First-principles data

Q: What does rVV10 give for ferric bromide in R-3, no. 148 (at 0.5 GPa)?
A: The largest spin moment on one atom is 3.648 μB.
Experiment gives FeBr3 (R-3) at ambient pressure an ordered moment of 4.9 μB (single crystal, for Fe, 4.8 K, single-crystal neutron diffraction).

Q: What does r²SCAN give for NiPd2CoSi4 in Pm, no. 6 (-3% biaxial strain in the (001) plane, other dimensions held)?
A: The density of states within about 0.4 eV of the Fermi level is 0.251 states/eV per atom, the energy relative to the unstrained cell is 34.35 meV/atom and the mean in-plane stress, positive in tension is -14.82 GPa.

Task: estimate the PBEsol result for Ba7Al3O2 in Cmmm.
Answer: formation energy -0.94 eV per atom

Q: What does r2SCAN-L give for platinum monoboride in R-3m, no. 166?
A: The density of states within about 0.2 eV of the Fermi level is 0.180 states/eV per atom and the mean Fermi velocity is 4.010 10⁵ m/s.

Q: What does r²SCAN give for Pd2FeZr in I4/mmm, no. 139?
A: The volume is 15.8 Å³ per atom.

Q: What does PBEsol give for UNi2 in Cmcm?
A: The formation energy is -0.08 eV per atom.
Measurements on UNi2 (P63/mmc) find a formation enthalpy of -113.7 kJ/mol (295 K, solution calorimetry in liquid aluminium).

Task: estimate the PET-MAD-S 1.6 (machine-learned potential) result for Rb2GeBr4 in I4/mmm, no. 139 (on the lattice of Cs2GeBr4).
Answer: elastic constant C44 5.34 GPa, Poisson's ratio (Hill average) 0.242, longitudinal speed of sound in a polycrystal 2.521 km/s, transverse speed of sound in a polycrystal 1.470 km/s and elastic Debye temperature 143.0 K

Task: estimate the HSE06 result for ordered Ba0.25Ca0.75S in Cmmm, no. 65 (on the lattice of SrCa3S4).
Answer: mean distance to the nearest neighbour 2.842 Å and mean distance from the Ba site to its 6 nearest neighbours 3.006 Å

Q: What does PBEsol give for BaYLiSe3 in Cmcm?
A: The electron effective mass is 0.44 electron masses.

Q: What does r²SCAN give for In2CuAg2Ni in P3m1, no. 156 (-3% biaxial strain in the (0001) plane)?
A: The density of states within about 0.2 eV of the Fermi level is 0.281 states/eV per atom, the energy relative to the unstrained cell is 19.97 meV/atom and the mean in-plane stress, positive in tension is -6.659 GPa.

Task: estimate the HSE06 result for K2RbP in P4/mmm, no. 123 (P4/mmm order with 33% unlike pairs) (remark: doubtful: it includes the strain energy of another functional's geometry).
Answer: energy relative to the Fm-3m order 306.2 meV/atom

Q: What does PET-OMAD-S+D3(BJ) (machine-learned potential) give for ordered Cs0.2Na0.8Cl in Immm, no. 71?
A: The volume is 25.0 Å³ per atom.

Q: What does AM05 give for LuLa2Mg3N3O3 in C2/m, no. 12 (remark: doubtful)?
A: The hole mass (harmonic mean over directions) is 0.920 m_e.

Q: What does r2SCAN+D3(BJ) give for C4H8CuN2O4 in P21/c, no. 14 (at 6 GPa)?
A: The volume is 6.8 Å³ per atom.
Experiment gives C4H8CuN2O4 (P21/c) at ambient pressure a volume of 8.43 Å³/atom (298 K, diffraction).

Task: estimate the HSE06+D3(BJ) result for NbZrHf2S8 in P3m1, no. 156 (-1.6% uniaxial strain along [1-100]) (remark: doubtful: the run may have ended in a false, metastable or unconverged electronic or spin state).
Answer: density of states within about 0.4 eV of the Fermi level 0.150 states/eV per atom

Q: What does HSE06 give for AuPd2Te6 in P-31m, no. 162?
A: The density of states within about 0.2 eV of the Fermi level is 0.448 states/eV per atom.

Task: estimate the PBEsol+DMFT result for Ni2Se3 in R-3, no. 148 (on the lattice of V2Se3).
Answer: largest lasting moment of a d shell in the paramagnet 0.172 μB, largest instantaneous moment of a d shell 1.089 μB and mass enhancement of the quasiparticles 1.242

Task: estimate the r²SCAN result for Cs4Na2SbP in P-6m2.
Answer: formation energy -0.44 eV per atom

Q: What does HSE06 give for SrMnGa3 in Pm-3m?
A: The calculated band gap is 0.00 eV.

Q: What does PET-OMAD-S (machine-learned potential) give for Ga6AsBi5 in R3?
A: The lowest optical phonon at the zone centre (negative if imaginary) is 27.70 cm⁻¹.

Q: What does MACE-MPA-0 (machine-learned potential) give for InNiZrLi in P-43m, no. 215?
A: The shear modulus (Hill average) is 45.60 GPa, the Young's modulus (Hill average) is 115.3 GPa, the highest zone-centre vibration of the computed cell is 380.2 cm⁻¹, the energy relative to the F-43m order is 132.7 meV/atom, the Poisson's ratio (Hill average) is 0.264 and the longitudinal speed of sound in a polycrystal is 4.596 km/s.

Task: estimate the PBEsol result for Pd6FeHf in P4/mmm, no. 123 (-2.4% biaxial strain in the (001) plane).
Answer: volume 14.4 Å³ per atom

Task: estimate the MACE-MPA-0+D3(BJ) (machine-learned potential) result for NbBiBa2O6 in I4/m, no. 87.
Answer: lowest optical phonon at the zone centre (negative if imaginary) -37.84 cm⁻¹

Task: estimate the r2SCAN+D3(BJ) result for Hf3Ti2S5Se5 in Cm (-3% biaxial strain in the (010) plane).
Answer: energy relative to the unstrained cell 12.62 meV/atom and mean in-plane stress, positive in tension -3.133 GPa